Computed values

KTlSO4 in P21/m was studied in r²SCAN, where its mean Bader basin volume (K) equals 19.5 Å³, its mean Bader basin volume (Tl) equals 31.4 Å³, its mean Bader basin volume (S) equals 3.6 Å³ and its mean Bader basin volume (O) equals 17.4 Å³.

CaScGa2Al2 in P-3m1 was studied in r²SCAN, where its electrons per atom (filled shells, Sc 3d) equals 2.0, its band centre from the Fermi level (filled shells, Sc 3d) equals -2.09 eV, its electrons per atom (filled shells, Ga 4s) equals 1.1, its band centre from the Fermi level (filled shells, Ga 4s) equals -7.22 eV, its electrons per atom (filled shells, Ga 4p) equals 2.7 and its band centre from the Fermi level (filled shells, Ga 4p) equals -2.99 eV.

Within r²SCAN, Cu14ZnGe in Amm2 is found to have an electrons per atom (filled shells, Ge 4p) of 3.6 and a band centre from the Fermi level (filled shells, Ge 4p) of -4.63 eV.

Within r²SCAN, Au2ZnIn in P4mm is found to have a states at the Fermi level per eV per atom of its element (Au 5d) of 0.049, a states at the Fermi level per eV per atom of its element (Zn 3d) of 0.005, a states at the Fermi level per eV per atom of its element (In 5s) of 0.097 and a states at the Fermi level per eV per atom of its element (In 5p) of 0.29.

Tl2Y2ZrSe6 in C2/m was studied in HSE, where its calculated least direct gap equals 2.13 eV, its calculated band gap with spin-orbit coupling equals 1.46 eV and its calculated least direct gap with spin-orbit coupling equals 2.05 eV.

Pt3In in I4/mmm was studied in r²SCAN, where its volume equals 16 Å³ per atom. Experiment gives Pt3In (Pm-3m) a volume of 15.86 Å³/atom (diffraction).

BaSr12Ca3 in P4/mmm was studied in r²SCAN, where its nearest neighbours (Sr–Ca) equals 4.21 Å, its nearest neighbours (Sr–Sr) equals 4.21 Å and its nearest neighbours (Ba–Sr) equals 4.25 Å.

K2LaBr5 in Pnma was studied in r²SCAN+rVV10, where its quadrupole coupling size (La) equals 26.3 MHz and its highest NQR line (La) equals 5.13 MHz.